Computed values

compound  space group  case  experiment  theory  remark  result
Cl  Pbca  at 4 gigapascals  -  r2SCAN+D3(BJ)  -  theoretical VBM–CBM gap 2.0 eV
Mn2Co3Pt4Ni3  P2/m  +3% biaxial strain in the (001) plane  -  r2SCAN  -  DOS near EF (about ±0.4 eV) 0.829 states/eV per atom; DOS spin polarization near EF -54.61 %; maximum local spin moment 3.724 μB
Hg3GeO4  P1  biaxially strained by +1.5% in the (100) plane  -  HSE06+BSE  -  n at 589 nm including e–h interaction 2.730
C10H18Br2N4S2Sn  P-1  at 3 gigapascals  -  PET-OMAD-S+D3(BJ) (machine-learned potential)  -  lowest zone-center optical phonon frequency (negative if imaginary) 49.64 cm^-1
ordered Sn0.5Si3.5C  Cm  under biaxial strain of +1.6% in the (001) plane, other dimensions fixed  -  PBEsol  -  DOS near EF (about ±0.2 eV) 0.057 states/eV per atom; E_strain 6.787 meV per atom; average in-plane stress (tensile positive) 3.954 GPa
TaS2  Pa-3  -  -  r2SCAN  -  DOS near EF (about ±0.4 eV) 0.815 states/eV per atom
Be2HgZnTeSe3  Cm  -  -  TASK  -  theoretical VBM–CBM gap 1.6 eV
CuMn2O4  Fd-3m  ↑↑↓↓ spin order  -  AM05  -  DOS near EF (about ±0.4 eV) 0.644 states/eV per atom; maximum local spin moment 2.382 μB; energy difference ΔE with respect to the FM-initialised solution 96.68 meV per Mn atom
ordered Si0.5Ge0.5O2  P2_1/c  -  -  r2SCAN  -  E_form -2.4 eV atom⁻¹
KLuTe4  P4/nbm  -  -  r2SCAN  -  lowest zone-center optical phonon frequency (negative if imaginary) 44.50 cm^-1
C4H8N10S8  P-1  -  -  r2SCAN+D4  without LO-TO splitting  highest-frequency Γ mode without LO–TO splitting 3380 cm^-1
TiNi4Cd3  I4/mmm  -  -  BEEF-vdW  -  E_form -0.1 eV atom⁻¹
ScTiPd6  P4/mmm  biaxially strained by -2% in the (001) plane  -  PET-OMat-S (machine-learned potential)  -  E_strain 8.920 meV per atom; average in-plane stress (tensile positive) -4.844 GPa
Ti2Nb2WRu3  I4mm  -  -  HSE12s  -  theoretical VBM–CBM gap 0.0 eV
Ca2MgAu4Ga3  P-4m2  -  -  HSE12+SOC  -  DOS near EF (about ±0.2 eV) 0.335 states/eV per atom
LuCu2O4  I41/a  +2% uniaxial strain along [001]  -  r2SCAN  -  net magnetic moment μ 0.1 μ_B/atom
GaS  R-3m  -  a = 3.605, c = 23.45 Å (3-layer polytype, powder X-ray diffraction); GaS (P63/mmc): density 3.86 g/cm³ (298 K)  HSE06+D3  -  unit cell dimension a 3.592 Å; lattice parameter c 23.70 Å; density 3.830 g/cm3; ⟨dNN⟩ 2.329 Å; shortest bond length from Ga to its first coordination sphere 2.329 Å; longest Ga–neighbour distance in the first coordination sphere 2.449 Å
PuBi  Fm-3m  -  density 11.62 g/cm³ (fcc), a = 6.348 Å (X-ray diffraction)  PBEsol  -  density 12.14 g/cm3; ⟨dNN⟩ 3.140 Å; unit cell dimension a 6.281 Å; average distance from the Bi site to its 6 nearest neighbors 3.140 Å
SrAs  C2/m  -  -  HSE06  -  theoretical VBM–CBM gap 0.0 eV
Ca2CrO3I  P4/nmm  -  -  rVV10  -  CBM effective mass 1.64 m₀
Ti3Sn  Pm-3m  -  -  OFR2  -  E_form -0.3 eV atom⁻¹
CdSr2RhO5  Immm  -  -  PET-MAD-S 1.6 (machine-learned potential)  -  atomic volume 14 A^3/atom
IrPt  Pm-3m  -  -  rev-vdW-DF2  -  DOS near EF (about ±0.2 eV) 1.511 states/eV per atom; mean Fermi velocity ⟨vF⟩ 3.648 10⁵ m/s
WSnPt2S8  C2/m  -  -  GFN1-xTB (tight binding)  without LO-TO splitting  highest-frequency Γ mode without LO–TO splitting 350 cm^-1